Compound & Space group & Case & experiment & Theory & Result \\
\hline
CuFe$_2$O$_6$ & P312, No. 149 & - & - & r²SCAN & formation energy -0.97 eV per atom \\
ordered In$_{0.75}$Ga$_{0.25}$S & R3m, No. 160 & - & - & r²SCAN & density 4.29 g/cm³; energy above competing phases 17 meV/atom; cohesive energy 3.44 eV/atom \\
LiNbN2 & P21/m & - & - & HSE06 & theoretical band gap 2.06 eV \\
Ni2B & I4/mcm & - & - & r²SCAN & magnetic moment 0.00 μB per atom \\
RbBiGeS$_4$ & P2$_1$/c, No. 14 & - & - & r²SCAN+rVV10 & magnetic moment 0.00 μB per atom \\
VCl$_2$ & Fd$\bar{3}$m, No. 227 & kelvin: 600 & - & PBEsol+DMFT on the frontier bands at 600 K, paramagnetic & paramagnet's gap by DMFT on the frontier bands 4.3 eV; paramagnet's lasting local moment along one axis by DMFT on the frontier bands 3 μB; instantaneous local moment along one axis by DMFT on the frontier bands 2.99 μB \\
Li$_2$PbO$_2$ & Pmn2$_1$, No. 31 & - & - & r²SCAN & theoretical band gap 2.81 eV \\
Ba2Yb(BO3)2 & C2/m & - & - & r²SCAN & density 6.11 g/cm³; energy above competing phases -34 meV/atom; cohesive energy 6.29 eV/atom; states at Fermi level 0.07 per eV per atom \\
Ba3Sn2O7 & I4/mmm & - & - & r²SCAN & volume 15.5 Å³ per atom \\
K$_3$LuBr$_6$ & C2/c, No. 15 & - & - & HSE06 & theoretical least direct gap 5.50 eV \\
Li$_3$AlS$_3$ & C2, No. 5 & - & - & r²SCAN & density 1.89 g/cm³; energy above competing phases 38 meV/atom; cohesive energy 3.91 eV/atom \\
ordered Cd$_{0.5}$Zn$_{0.5}$Te & I$\bar{4}$2d, No. 122 & - & - & r²SCAN & density 5.67 g/cm³; energy above competing phases 4 meV/atom; cohesive energy 2.33 eV/atom \\
CoPSe & Fdd2 & - & - & PBEsol & volume 14.4 Å³ per atom \\
Be$_2$CrO$_4$H & R$\bar{3}$m, No. 166 & - & - & r²SCAN+rVV10 & density 3.74 g/cm³; cohesive energy 5.62 eV/atom \\
CoPd$_2$Te$_4$ & C2/m, No. 12 & - & - & r²SCAN & theoretical band gap 0.00 eV \\
VMoN$_2$ & P6$_3$/mmc, No. 194 & - & - & r²SCAN & shear modulus 215.7 GPa; Young's modulus 520 GPa \\
Li4GeO4 & P-1 & - & - & r²SCAN & formation energy -2.12 eV per atom \\
La$_2$CdSb$_4$ & P$\bar{4}$m2, No. 115 & - & - & r²SCAN+rVV10 & theoretical band gap 0.00 eV \\
Sr$_2$CdP$_2$ & Cmc2$_1$, No. 36 & - & - & r²SCAN & volume 27.1 Å³ per atom \\
Ca2FeO3Cl & P4/nmm & - & volume 14.44 Å³/atom (diffraction) & r²SCAN+U & volume 14.4 Å³ per atom \\
MgBe2TeO6 & Pc & - & - & r²SCAN & density 4.45 g/cm³; cohesive energy 5.04 eV/atom \\
Mn$_2$SiO$_4$ & I$\bar{4}$2d, No. 122 & - & - & r²SCAN & magnetic moment 0.00 μB per atom \\
CaMn$_2$O$_4$ & C222$_1$, No. 20 & - & CaMn2O4 (Pbcm): volume 10.89 Å³/atom (293 K, diffraction) & r²SCAN+U+rVV10 & volume 10.7 Å³ per atom \\
Tl$_2$LaBr$_5$ & Pnma, No. 62 & - & Tl2LaBr5 (Pnma): density 5.98 g/cm³ (single crystal, 1% Ce-doped) & rev-vdW-DF2 & density 6.05 g/cm³; energy above competing phases -29 meV/atom \\